Compound	Symmetry	System	Theory	Remark	Result	measured
orthorhombic AuGaZr₃	Pmn2₁, no. 31	-	r²SCAN	the magnetic order is undecided	largest atom-resolved magnetic moment 0.16 Bohr magnetons; magnetic polarization J 0.00 T; absolute DOS spin polarization at EF 0.00 %; E(lowest non-FM order) − E(FM) -2 meV per magnetic atom	-
trigonal Cs₂F₅GdHNa	P3m1, no. 156	-	r²SCAN	-	shear modulus 19 GPa; tensile modulus 47 GPa	-
rhombohedral O₆TiTl₈(0001) slab	R3̄, no. 148	-	r2SCAN+rVV10	-	surface energy per unit area 0.31 J m⁻²	-
monoclinic Ag₂As₄NaSi₆Y₇	Cm, no. 8	-	r²SCAN	-	net spin moment 0.00 μB per atom	-
orthorhombic Al₃CuNi₂	Cmmm, no. 65	-	r²SCAN	-	average volume per atom 12.1 A^3/atom	-
Ba11Bi4Te5	Cc	-	r2SCAN+rVV10	-	ρ_calc 5.78 g/cm³; formation energy ΔEcp relative to the most competing phases 57 meV/atom; cohesive energy per atom 3.98 eV/atom	-
orthorhombic Ga₃In₈N₁₁	Cmc2₁, no. 36	-	DD-RSH-CAM with spin-orbit coupling	-	offset of the lowest direct gap above the band gap calculated with DD-RSH-CAM 0.00 eV	-
2H-NbSe2	P63/mmc	no spin	r2SCAN+rVV10	-	average volume per atom 21.9 A^3/atom	NbSe2 (P63/mmc): volume = 21.44 Å³/atom (diffraction)
triclinic Hf₆N₂O₁₀Yb	P1, no. 1	-	r²SCAN	-	ΔEf -3.38 eV/atom	-
MgNiO2	P4/mmm	-	r2SCAN+U	-	largest atom-resolved magnetic moment 1.65 Bohr magnetons; magnetic polarization J 0.00 T; E(lowest non-FM order) − E(FM) -129 meV per magnetic atom	-
rhombohedral B₂CTa₂	R3̄m, no. 166	single copper impurity atom	r²SCAN	-	dissolution energy of copper 1.72 eV; solution enthalpy ΔH_sol of Cu at the solid solubility limit 1.72 eV; change in crystal volume on incorporating a single copper impurity 8.0 Å³; enthalpy of solution at saturation relative to that from the pure element 0.00 eV	-
trigonal S₂Te	P3̄m1, no. 164	-	HSE	-	calculated lowest direct bandgap 0.68 eV	-